DFT results

According to HISS, YLaSiSe [R3m] has a mean density of states in a window of roughly ±0.2 eV centred on E$_{F}$ of 0.120 states/eV per atom. According to PBEsol+SOC, MnCuAs [P4/nmm] (ε$_{biax}$ = -3% in the (001) plane, all other strains zero) (remark: not the ground state) has a mean density of states in a window of roughly ±0.2 eV centred on E$_{F}$ of 0.705 states/eV per atom, a maximum local spin moment of 2.272 Bohr magnetons and a maximum magnitude of the site-projected orbital moment of 0.012 Bohr magnetons. Experiment gives MnCuAs (tetragonal Cu2Sb type, P4/nmm) an ordered moment of 3.6 μB (film, for Mn, 300 K, neutron diffraction). At the r2SCAN+SOC level, Zr$_{2}$S [P6$_{3}$/mmc] ([0001] axis strained uniaxially by -0.75%) shows a mean density of states in a window of roughly ±0.2 eV centred on E$_{F}$ of 0.373 states/eV per atom, a strain-induced change in total energy of 0.744 meV per atom and a uniaxial stress σ (positive in tension) of -1.680 GPa. At the LDA level, CoPdNi4 [Cmmm] shows a mean density of states in a window of roughly ±0.2 eV centred on E$_{F}$ of 1.483 states/eV per atom, a spin polarization ratio near the Fermi energy of -79.40 % and a maximum local spin moment of 1.788 Bohr magnetons. According to PBEsol+SOC, SnAg$_{4}$In [C2/m] has a mean density of states in a window of roughly ±0.2 eV centred on E$_{F}$ of 0.296 states/eV per atom. According to rVV10, Sn$_{2}$YZn [P4/mmm] has a mean density of states in a window of roughly ±0.2 eV centred on E$_{F}$ of 0.509 states/eV per atom and a mean magnitude of the group velocity on the Fermi surface of 6.571 10⁵ m/s. At the mBEEF level, AuNb$_{4}$ [C2/m] shows a mean density of states in a window of roughly ±0.2 eV centred on E$_{F}$ of 0.846 states/eV per atom. According to LDA, Mn$_{3}$Nb$_{2}$V [P4/mmm] has a mean density of states in a window of roughly ±0.2 eV centred on E$_{F}$ of 0.408 states/eV per atom.